Calculated properties

tetragonal CeCu₂Ge₂ [I4/mmm], +2.25% biaxial strain in the (001) plane, other dimensions held / PBE (remark: doubtful) / density of states within about 0.2 eV of the Fermi level: 1.377 states/eV per atom / spin polarisation near the Fermi level: 73.12 %
fluorite-type GeO₂ / r2SCAN (remark: doubtful) / density of states within about 0.2 eV of the Fermi level: 0.013 states/eV per atom
tetragonal CuS [P4₂/mmc], +3% uniaxial strain along [110], other dimensions held / PW91 / density of states within about 0.2 eV of the Fermi level: 0.399 states/eV per atom / mean Fermi velocity: 6.125 10⁵ m/s
cubic Mn [Im3̄m] / MS2 / density of states within about 0.2 eV of the Fermi level: 1.517 states/eV per atom / mean Fermi velocity: 4.302 10⁵ m/s / largest spin moment on one atom: 0.000 μB; vs expt.: Mn (I-43m): ordered moment 0.2 μB (for Mn)
Ti2MoNbRu4 [Pmmm] / WC / density of states within about 0.2 eV of the Fermi level: 0.883 states/eV per atom
MnCoNi [P3m1] / revTPSS / density of states within about 0.2 eV of the Fermi level: 1.473 states/eV per atom / mean Fermi velocity: 2.138 10⁵ m/s / spin polarisation near the Fermi level: -17.34 % / largest spin moment on one atom: 2.714 μB
rhombohedral Mn₂BiBr [R3m] / PBEsol / density of states within about 0.2 eV of the Fermi level: 0.727 states/eV per atom / mean Fermi velocity: 2.636 10⁵ m/s / spin polarisation near the Fermi level: -19.15 % / largest spin moment on one atom: 2.958 μB
Sr2Ga3Al5 [P2], -2.4% uniaxial strain along [001] / PBE+D3(BJ) / density of states within about 0.2 eV of the Fermi level: 0.224 states/eV per atom